DFT results

HSE gives PrNdZn2Sb2O2 (P4mm) (remark: 4f levels left out) a calculated lowest direct bandgap of 0.78 eV.

HSE gives C8H12N2O4S2Zn (No. 4) a calculated lowest direct bandgap of 5.42 eV and a calculated fundamental gap including spin–orbit effects of 5.39 eV.

r2SCAN+rVV10 predicts that C14H14O3 (No. 2) has a calculated lowest direct bandgap of 2.22 eV.

HSE gives La3AlTe6 (Cmc21) a calculated lowest direct bandgap of 1.87 eV, a calculated fundamental gap including spin–orbit effects of 1.56 eV and a calculated direct band gap with SOC of 1.72 eV.

HSE gives Cs3 F9 Hg1 K2 (No. 164) a calculated lowest direct bandgap of 1.13 eV and a calculated fundamental gap including spin–orbit effects of 1.09 eV.

r2SCAN+U gives Mg2 Mn3 O8 (No. 31) a calculated lowest direct bandgap of 2.22 eV.

HSE predicts that Ag1 Cl6 Rb1 Tl1 (No. 5) has a calculated lowest direct bandgap of 1.72 eV and a calculated fundamental gap including spin–orbit effects of 1.65 eV.

HSE predicts that C2 F1 Lu1 Na2 O6 (No. 15) has a calculated lowest direct bandgap of 6.86 eV and a calculated fundamental gap including spin–orbit effects of 6.81 eV.

HSE gives Na2 S4 Sr1 Th1 (No. 10) a calculated lowest direct bandgap of 3.25 eV, a calculated fundamental gap including spin–orbit effects of 3.20 eV and a calculated direct band gap with SOC of 3.23 eV.

HSE predicts that MgTa2O6 (Pbcn) has a calculated lowest direct bandgap of 5.89 eV, a calculated fundamental gap including spin–orbit effects of 5.78 eV and a calculated direct band gap with SOC of 5.86 eV. Experiment gives MgTa2O6 (P42/mnm) a band gap of 4.28 eV (absorption edge in optical transmission) and an optical gap of 4.28 eV (at an unstated temperature, from the absorption edge in transmission, on a single crystal).

HSE gives Li2NiW2O8 (P-1) a calculated lowest direct bandgap of 4.69 eV and a calculated fundamental gap including spin–orbit effects of 4.62 eV.

HSE predicts that Cr1 H12 N4 O4 Pd1 (No. 141) has a calculated lowest direct bandgap of 4.08 eV and a calculated fundamental gap including spin–orbit effects of 3.98 eV.

HSE predicts that SrTe2 (Pnma) has a calculated lowest direct bandgap of 1.06 eV, a calculated fundamental gap including spin–orbit effects of 0.79 eV and a calculated direct band gap with SOC of 0.81 eV.

HSE predicts that C4H4N4O (P21/c) has a calculated lowest direct bandgap of 4.82 eV and a calculated fundamental gap including spin–orbit effects of 4.77 eV.

HSE predicts that Fe1 Mn3 S4 (No. 215) has a calculated lowest direct bandgap of 2.48 eV.

r2SCAN+U predicts that Cl6 Pb1 Pu1 (No. 148) has a calculated lowest direct bandgap of 1.20 eV and a calculated fundamental gap including spin–orbit effects of 1.30 eV.

HSE gives CsTmSnCl6 (P312) (remark: 4f levels left out) a calculated lowest direct bandgap of 4.90 eV, a calculated fundamental gap including spin–orbit effects of 4.63 eV and a calculated direct band gap with SOC of 4.63 eV.

HSE predicts that Cl6 Ga1 In1 Th1 (No. 163) has a calculated lowest direct bandgap of 4.42 eV, a calculated fundamental gap including spin–orbit effects of 4.20 eV and a calculated direct band gap with SOC of 4.35 eV.

r2SCAN+U gives BaMnAlF7 (C2/c) a calculated lowest direct bandgap of 5.06 eV.

HSE predicts that Ba1 Fe4 O11 Ti2 (No. 15) has a calculated lowest direct bandgap of 3.04 eV.

HSE gives Li2UF6 (P-31m) a calculated lowest direct bandgap of 3.66 eV.

r2SCAN+rVV10 gives Ba8 H1 P5 (No. 82) a calculated lowest direct bandgap of 1.55 eV.

HSE predicts that Ag1 Cl1 I1 Tl1 (No. 156) has a calculated lowest direct bandgap of 3.14 eV, a calculated fundamental gap including spin–orbit effects of 2.88 eV and a calculated direct band gap with SOC of 2.89 eV.

HSE predicts that Ba1 Co2 O11 Sn4 (No. 15) has a calculated lowest direct bandgap of 2.54 eV and a calculated fundamental gap including spin–orbit effects of 2.46 eV.